Computed values

| formula | space group | case | theory | remark | result | experimental value |
|---|---|---|---|---|---|---|
| B2 AlRh | - | -1% biaxial strain in the (110) plane | HSE06 hybrid DFT | - | calculated band gap 0.00 eV | - |
| SnZn₂GeN₄ | #82 | - | HSE06 hybrid DFT | - | calculated lowest direct band-gap energy E_dir 2.027 eV | - |
| ThCr2Si2-type Ru₂BaAs₂ | #139 | - | DFT (PBEsol) | - | phonon-limited basal-plane resistivity at 300 K 24.74 μΩ cm; phonon contribution to the c-axis resistivity at 300 K 29.29 μΩ cm; electron-phonon coupling parameter 0.209; electronic mean free path at T = 300 K 10.60 nm | resistivity = 170 μΩ cm (polycrystal, 310 K, DC four-probe) |
| AlTlPAs | #160 | - | PET-OMAD-S (machine-learned potential) | - | formation energy per atom -0.11 eV per atom | - |
| Al₂CuPSe₂ | #119 | - | vdW-DF2 | - | cell volume per atom 23.9 Å³ per atom | - |
| Hg₄MgSeTe₄ | #44 | - | PET-OMat-S (machine-learned potential) | without LO-TO splitting | top zone-centre optical mode 246 cm⁻¹ | - |
| Cr₂O | #164 | - | DFT (PBEsol) | not the ground state; doubtful; without LO-TO splitting | top zone-centre optical mode 398 cm⁻¹ | - |
| MnV₂Ta | #71 | - | DFT-LDA | - | cell volume per atom 13.1 Å³ per atom | - |
| Mn₄Mo | #87 | - | PBEsol+SOC | doubtful | magnetic moment 2.09 μB/atom | - |
| SbAs5P6 | P31m | - | HSE06+D3(BJ) | doubtful: it relaxed to a cell whose proportions differ from the given one's by over 8% | calculated band gap 0.00 eV | - |
| NiAs-type CuSn | - | - | vdW-DF-cx | - | cell volume per atom 18.5 Å³ per atom | volume = 19.33 Å³/atom (diffraction) |
| AlB₂P₂As | #119 | +2% biaxial strain in the (001) plane | r2SCAN-L | - | strain energy per atom 8.524 meV atom⁻¹; avg. in-plane stress (+ = tension) 4.505 GPa | - |